Simulation summary

DFT (r2SCAN) run on cubic vanadium ruthenium silicide VRuSi (space group #216) finished: volume = 15.4 Å³/atom
DFT-PBEsol run on cubic InB3N4 (space group #215) finished: lowest optical phonon at the zone centre (negative if imaginary) = 271.3 cm⁻¹, mean electronic relative permittivity = 5.660, long-wavelength refractive index (mean over directions) = 2.379, birefringence (extraordinary less ordinary index) = 0.000
DFT-PBEsol run on zinc blende BeS (space group #216) finished: calculated band gap = 2.92 eV; vs experimental value: band gap = 5.5 eV
DFT (r2SCAN) run on tetragonal hafnium tantalum carbide HfTaC2 (space group #123), 1:1 superlattice finished: resistivity times mean free path, ρλ (mean over directions) = 9.803 10⁻¹⁶ Ω m², resistivity times mean free path, ρλ (in the basal plane) = 10.22 10⁻¹⁶ Ω m², resistivity times mean free path, ρλ (along c) = 9.058 10⁻¹⁶ Ω m², Poisson's ratio (Hill average) = 0.196, longitudinal speed of sound in a polycrystal = 6.588 km/s, transverse speed of sound in a polycrystal = 4.053 km/s
DFT (r2SCAN) run on epsilon-Ti2N (space group #136) finished: density of states within about 0.2 eV of the Fermi level = 0.456 states/eV per atom
GLLB-SC run on MgCdSe2 (space group P3m1) finished: calculated smallest direct gap = 2.697 eV
DFT-PBEsol run on cubic perovskite CsMgF3 (remark: without LO-TO splitting) finished: top optical phonon = 309 cm-1
PBE0 run on tetragonal ordered AlAs0.5Sb0.5 (space group #115), at 1 GPa finished: calculated band gap = 1.97 eV
PET-OMAD-S (machine-learned potential) run on cubic Ga3BAs4 (space group #215) finished: shear modulus (Hill average) = 42.34 GPa, Young's modulus (Hill average) = 106.8 GPa, highest zone-centre vibration of the computed cell = 511.6 cm⁻¹, energy of mixing from GaAs and BAs in the F-43m structure = 103.1 meV/atom, Poisson's ratio (Hill average) = 0.262, Vickers hardness (empirical estimate) = 6.393 GPa
DFT-PBEsol run on trigonal intermetallic CuRu3Al2 (space group #164), in the unit cell of NbRu3Al2 finished: density of states within about 0.2 eV of the Fermi level = 1.190 states/eV per atom, Drude plasma energy (mean over directions) = 4.420 eV, Drude plasma energy (in the basal plane) = 4.648 eV, Drude plasma energy (along c) = 3.924 eV, resistivity times mean free path, ρλ (mean over directions) = 7.987 10⁻¹⁶ Ω m², resistivity times mean free path, ρλ (in the basal plane) = 7.408 10⁻¹⁶ Ω m²
DFT-PBE run on Al3P2As (space group P3m1) finished: elastic constant C13 = 39.08 GPa, elastic constant C33 = 153.6 GPa, elastic constant C44 = 39.12 GPa, Poisson's ratio (Hill average) = 0.259, Vickers hardness (empirical estimate) = 6.690 GPa, longitudinal speed of sound in a polycrystal = 7.017 km/s
DFT (r2SCAN) run on Al2BP3 (space group I-4m2), +0.5% uniaxial strain along [100] finished: mean electron mass = 0.34 m_e
BLYP+D3(BJ) run on defect chalcopyrite ZnGa2S4, in the unit cell of CdGa2S4 finished: mean electron mass = 0.22 m_e
DFT (r2SCAN) run on Sm-type Li finished: density of states within about 0.4 eV of the Fermi level = 0.436 states/eV per atom, Drude plasma energy (mean over directions) = 6.757 eV, Drude plasma energy (in the basal plane) = 6.672 eV, Drude plasma energy (along c) = 6.923 eV, resistivity times mean free path, ρλ (mean over directions) = 9.855 10⁻¹⁶ Ω m², resistivity times mean free path, ρλ (in the basal plane) = 9.959 10⁻¹⁶ Ω m²; vs experimental value: Li (Im-3m): plasma energy = 6.4 eV (by fitting optical data), plasma energy = 6.4 eV (Drude fit to optical data)
DFT-PBEsol run on β-Sn finished: lattice constant a = 5.828 Å, lattice constant c = 3.162 Å, density = 7.340 g/cm³, mean distance to the nearest neighbour = 3.019 Å, shortest distance from Sn to its first shell of neighbours = 3.019 Å, longest distance from Sn to its first shell of neighbours = 3.162 Å; vs experimental value: a = 5.832, c = 3.182 Å (beta (white tin), 298 K, average of several determinations), density = 7.28 g/cm³ (white tin, 293 K)
DFT-PBEsol run on rock-salt SrSe (space group Fm-3m) finished: Poisson's ratio (Hill average) = 0.235, longitudinal speed of sound in a polycrystal = 4.268 km/s, transverse speed of sound in a polycrystal = 2.512 km/s, elastic Debye temperature = 267.1 K